Ga2SSeTe (space group Cm, No. 8), O substituting for Se (O_{Se}), 1 of 6 replaced | HSE12s | calculated maximum bandgap in the neighbourhood of the Fermi energy 1.661 eV | calculated highest occupied to lowest unoccupied eigenvalue gap 1.661 eV
Na5NpO6 (space group C2/m), neutral O vacancy (site 2 of 2), 36-atom cell | PBE0-1/3 (remark: doubtful) | calculated maximum bandgap in the neighbourhood of the Fermi energy 3.755 eV
ScInN2 (scandium indium nitride) (space group C2/c, No. 15), neutral interstitial N (N_{i}), calculated in a cell of 32 atoms | r2SCAN+D3(BJ)-ATM | calculated maximum bandgap in the neighbourhood of the Fermi energy 0.897 eV | calculated highest occupied to lowest unoccupied eigenvalue gap 0.216 eV
fischesserite Ag3AuSe2 | DFT (r2SCAN) | calculated maximum bandgap in the neighbourhood of the Fermi energy 0.426 eV | calculated highest occupied to lowest unoccupied eigenvalue gap 0.426 eV [observed: band gap 0.9 eV (powder, diffuse reflectance)]
CdZn3Se4 (space group P-4m2) | GW (G₀W₀@HSE06) | calculated maximum bandgap in the neighbourhood of the Fermi energy 2.341 eV | calculated highest occupied to lowest unoccupied eigenvalue gap 2.341 eV [observed: CdZn3Se4 (alloy, F-43m): band gap 2.46 eV (film, 15 K, photoluminescence)]
Na2PdCl6 (sodium palladium chloride), isolated sheet | HSEsol | calculated maximum bandgap in the neighbourhood of the Fermi energy 3.065 eV | calculated highest occupied to lowest unoccupied eigenvalue gap 3.065 eV
In8SSe4Te3 (space group P3m1, No. 156), P substituting for Se (P_{Se}) (site 3 of 4), 1 of 12 replaced | DD-r2SCANH (remark: doubtful) | calculated maximum bandgap in the neighbourhood of the Fermi energy 0.648 eV | net spin magnetization integrated over the cell 1 μB
LaAuO3 (lanthanum gold oxide) (space group P2_1/m, No. 11), neutral Cu at an interstitial site (Cu_{i}), calculated in a cell of 30 atoms | HSE12 | calculated maximum bandgap in the neighbourhood of the Fermi energy 2.202 eV | calculated highest occupied to lowest unoccupied eigenvalue gap 2.202 eV | net spin magnetization integrated over the cell 1 μB | maximum atom-resolved spin moment 0.497 μB
α-GeSe, Co substituting for Ge (Co_{Ge}), 1 of 16 replaced | SOGGA11 (remark: doubtful) | calculated maximum bandgap in the neighbourhood of the Fermi energy 0.336 eV [observed: undoped GeSe (orthorhombic, Pnma): band gap 1.16 eV]
MgCd2Te3 (magnesium cadmium telluride) (space group P3m1, No. 156), neutral Cd vacancy (V_{Cd}) (site 4 of 4), calculated in a cell of 36 atoms | MS1 | calculated maximum bandgap in the neighbourhood of the Fermi energy 1.230 eV | calculated highest occupied to lowest unoccupied eigenvalue gap 0.000 eV
Zr3Pt4Sb4 (zirconium platinum antimonide) (space group I-42m, No. 121), neutral Pt vacancy (V_{Pt}), calculated in a cell of 33 atoms | DFT (PBEsol) | calculated maximum bandgap in the neighbourhood of the Fermi energy 0.667 eV | calculated highest occupied to lowest unoccupied eigenvalue gap 0.667 eV
InGa3Se4 (indium gallium selenide) (space group Pmm2, No. 25) | HSE06+D3(BJ) | calculated maximum bandgap in the neighbourhood of the Fermi energy 1.177 eV | calculated highest occupied to lowest unoccupied eigenvalue gap 1.177 eV
LaAgCdP2 (lanthanum silver cadmium phosphide) (space group P3m1, No. 156), Mg substituting for Ag (Mg_{Ag}), 1 of 9 replaced | SCAN+rVV10 | calculated maximum bandgap in the neighbourhood of the Fermi energy 0.885 eV | calculated highest occupied to lowest unoccupied eigenvalue gap 0.000 eV
CsBeBr3 (cesium beryllium bromide) (space group Cmc2_1, No. 36), Se substituting for Br (Se_{Br}) (next to 2 Be), 1 of 18 replaced | hybrid DFT (HSE06) | calculated maximum bandgap in the neighbourhood of the Fermi energy 3.379 eV | calculated highest occupied to lowest unoccupied eigenvalue gap 2.073 eV | net spin magnetization integrated over the cell 1 μB | maximum atom-resolved spin moment 0.514 μB
Mg2CdSe3 (magnesium cadmium selenide) (space group Cc, No. 9) | hybrid DFT (HSE06) | calculated maximum bandgap in the neighbourhood of the Fermi energy 2.837 eV | calculated highest occupied to lowest unoccupied eigenvalue gap 2.837 eV
Al4Sb3P (space group P-43m), Te substituting for Sb, 1 in 24 | DFT (r2SCAN) | calculated maximum bandgap in the neighbourhood of the Fermi energy 1.218 eV | calculated highest occupied to lowest unoccupied eigenvalue gap 0.000 eV
Rb3PtH5 (space group P4/mbm), neutral Rb interstitial, 36-atom cell | DFT (r2SCAN) (remark: doubtful: the moment doesn't fit the electron count, so bands are partly filled on this k-mesh) | calculated maximum bandgap in the neighbourhood of the Fermi energy 2.868 eV | calculated highest occupied to lowest unoccupied eigenvalue gap 0.000 eV
RuAl2 (space group Fddd) | TASK | calculated maximum bandgap in the neighbourhood of the Fermi energy 0.233 eV | calculated highest occupied to lowest unoccupied eigenvalue gap 0.233 eV [observed: band gap 0.3 eV (polycrystal, 95% dense, Arrhenius fit of resistivity above 500 K)]
CaTiN2 (calcium titanium nitride) (space group Pmmn, No. 59), P substituting for N (P_{N}) (6-fold site), 1 of 16 replaced | CAM-B3LYP | calculated maximum bandgap in the neighbourhood of the Fermi energy 4.439 eV | calculated highest occupied to lowest unoccupied eigenvalue gap 4.439 eV
In2AlBSb4 (space group Pmm2), Be substituting for B, 1 in 4 | DFT (r2SCAN) | calculated maximum bandgap in the neighbourhood of the Fermi energy 0.394 eV | calculated highest occupied to lowest unoccupied eigenvalue gap 0.000 eV
ilmenite-type GeO3Zn (space group R-3, No. 148), Nb substituting for Ge (Nb_{Ge}), 1 of 8 replaced | mBEEF | calculated maximum bandgap in the neighbourhood of the Fermi energy 3.141 eV | calculated highest occupied to lowest unoccupied eigenvalue gap 0.000 eV
Br2Cl2Hf (space group P2/c, No. 13), Te substituting for Br (Te_{Br}), 1 of 12 replaced | PBE0 (remark: doubtful) | calculated maximum bandgap in the neighbourhood of the Fermi energy 2.093 eV
kyanite (Al2O5Si) (space group P-1, No. 2), Ru substituting for Si (Ru_{Si}) (site 1 of 2), 1 of 4 replaced | B1WC (remark: doubtful) | calculated maximum bandgap in the neighbourhood of the Fermi energy 2.564 eV [observed: undoped Al2O5Si (kyanite, P-1): band gap 9.4 eV (300 K, normal-incidence specular reflectance)]
In2SnTe (indium tin telluride) (space group I-42d, No. 122), neutral In vacancy (V_{In}), calculated in a cell of 32 atoms | hybrid DFT (HSE06) | calculated maximum bandgap in the neighbourhood of the Fermi energy 0.363 eV | calculated highest occupied to lowest unoccupied eigenvalue gap 0.000 eV